Calculated properties

rock-salt GeSe (Fm-3m) by GGA-PBE -> energy relative to the R3m structure 20.17 meV/atom
ScCoSi (Pnma, no. 62), uniaxial strain ε = -1.5% along [100] by MACE-MPA-0 (machine-learned potential) -> volume 14.5 Å³ per atom
NbMoN2 (P3m1, no. 156), 8 GPa by GGA-PBE -> volume 12.2 Å³ per atom
ZrTiSn2S8, freestanding sheet, under an in-plane biaxial strain of -3% by LDA -> work function 6.45 eV
SnSi3 (R3m, no. 160), lattice parameters set to GeSi3 values by GGA-PBEsol -> density of states within about 0.2 eV of the Fermi level 0.090 states/eV per atom
BC2N (Pmm2, no. 25), -1.5% (100) biaxial strain by GGA-PBE -> static permittivity 6.8
VZn2Al (P4/mmm, no. 123) by PET-MAD-S 1.6 (machine-learned potential) -> elastic constant C44 96.87 GPa, Poisson's ratio (Hill average) 0.237, longitudinal speed of sound in a polycrystal 5.912 km/s, transverse speed of sound in a polycrystal 3.471 km/s, elastic Debye temperature 478.8 K
cubic Mn3Ga (Fm-3m) by vdW-DF-C09 (remark: not the ground state; doubtful: it includes the strain energy of another functional's geometry) -> energy of formation 0.04 eV per atom
Cs2Sn2BrCl5 (I4/mmm) by SevenNet-0 (machine-learned potential) -> elastic constant C44 3.41 GPa, Poisson's ratio (Hill average) 0.352, longitudinal speed of sound in a polycrystal 2.926 km/s, transverse speed of sound in a polycrystal 1.397 km/s, elastic Debye temperature 140.8 K
AgCd (Fd-3m, no. 227) by PET-OMat-S (machine-learned potential) -> lowest optical phonon at the zone centre (negative if imaginary) 89.50 cm⁻¹
WMoS2Se2 (P-6m2), at 6 GPa by GFN1-xTB (tight binding) -> volume 16.7 Å³ per atom
FeO (iron(II) oxide) (I-4m2, no. 119), 6 GPa by LDA (remark: doubtful) -> largest spin moment on one atom 1.302 μB [experiment: FeO (Fm-3m): ordered moment 4.03 μB (for Fe, for the composition Fe₀.₉₉O, at 8 K, by neutron diffraction, on a powder)]
Mg2Ti3O8 (P63mc, no. 186) by PBE0 -> theoretical smallest direct gap 5.101 eV
HfTi3V2N6 (Pmm2, no. 25) by GGA-PBEsol -> energy of formation -1.68 eV per atom
Ge5S4Se6 (P-3m1, no. 164), +1.2% (0001) biaxial strain by rev-vdW-DF2 -> theoretical band gap 0.00 eV
C7Si5 (P3m1, no. 156) by SevenNet-l3i5 (machine-learned potential) -> lowest optical phonon at the zone centre (negative if imaginary) -40.96 cm⁻¹
CsCl-type tin(II) telluride by PET-OMAD-S (machine-learned potential) -> shear modulus (Hill average) 8.81 GPa, Young's modulus (Hill average) 24.89 GPa, energy relative to the rocksalt structure 197.5 meV/atom, Poisson's ratio (Hill average) 0.413, longitudinal speed of sound in a polycrystal 2.832 km/s, transverse speed of sound in a polycrystal 1.088 km/s [experiment: SnTe (Fm-3m): shear modulus 20.8 GPa (isotropic average of measured elastic constants), Young's modulus 51.2 GPa (ultrasonic pulse echo), Poisson's ratio 0.3 (ultrasonic pulse echo), longitudinal speed of sound 3250 m/s (ultrasonic pulse echo), transverse speed of sound 1838 m/s]
TiMoS3Se (P3m1, no. 156), uniaxial strain ε = -0.5% along [11-20] by r²SCAN+rVV10 -> theoretical band gap 0.00 eV
CdBeSSe (Pmm2) by HSE06+D3(BJ)-ATM+SOC -> theoretical band gap 2.50 eV
Hf3NbO8 (P-4m2, no. 115), 6 GPa by GGA-PBEsol (remark: doubtful) -> density of states within about 0.4 eV of the Fermi level 0.260 states/eV per atom
TiSiO4 (titanium orthosilicate) (P63mc, no. 186) by GGA-PBEsol -> density 1.865 g/cm³, mean distance to the nearest neighbour 1.662 Å, lattice constant a 5.609 Å, lattice constant c 9.146 Å, mean distance from the Ti site to its 4 nearest neighbours 1.799 Å
MgCd3S2Se2 (Amm2, no. 38) by LDA -> volume 24.9 Å³ per atom
Hf3ZrN2 (Amm2, no. 38), -0.75% (100) biaxial strain by SevenNet-l3i5 (machine-learned potential) -> energy relative to the unstrained cell 1.586 meV/atom, mean in-plane stress, positive in tension -2.147 GPa
HfTaSe4, freestanding sheet by PET-OMat-S (machine-learned potential) -> lowest optical phonon at the zone centre (negative if imaginary) 67.69 cm⁻¹
Tl2In2IClBr2 (P4mm) by GGA-PBE -> energy of formation -0.78 eV per atom
GeS (germanium monosulfide), freestanding sheet, under an in-plane biaxial strain of +0.5% by CHGNet 0.3.0 (machine-learned potential) -> lowest optical phonon at the zone centre (negative if imaginary) 44.54 cm⁻¹
α-tantalum hemicarbide (P-3m1, no. 164) by PET-MAD-S 1.6 (machine-learned potential) -> volume 13.8 Å³ per atom [experiment: volume 13.77 Å³/atom (293 K, diffraction)]
MgZnO2 (Pmn21) by GGA-PBE -> bulk modulus 122 GPa
Hf2Ti7 (Amm2, no. 38), +3% strain along [100], no Poisson relaxation by LDA -> density of states within about 0.2 eV of the Fermi level 0.976 states/eV per atom, energy relative to the unstrained cell 10.03 meV/atom, uniaxial stress, positive in tension 7.088 GPa
Cu (Fm-3m), -0.8% uniaxial strain along [110] by r²SCAN -> density of states within about 0.2 eV of the Fermi level 0.283 states/eV per atom, mean Fermi velocity 11.52 10⁵ m/s, energy relative to the unstrained cell 0.563 meV/atom, uniaxial stress, positive in tension -1.398 GPa
anhydrite (calcium sulfate) (Cmcm, no. 63), -3% (010) biaxial strain by PET-MAD-S 1.6 (machine-learned potential) -> volume 12.1 Å³ per atom [experiment: unstrained CaSO4 (Cmcm): volume 12.73 Å³/atom (diffraction)]
cubic barium stannate (Pm-3m, no. 221), uniaxial strain ε = -0.5% along [001] by PBE0@PBE -> theoretical smallest direct gap 3.188 eV [experiment: unstrained BaSnO3 (cubic perovskite, Pm-3m): smallest direct gap 3.5 eV (approximate)]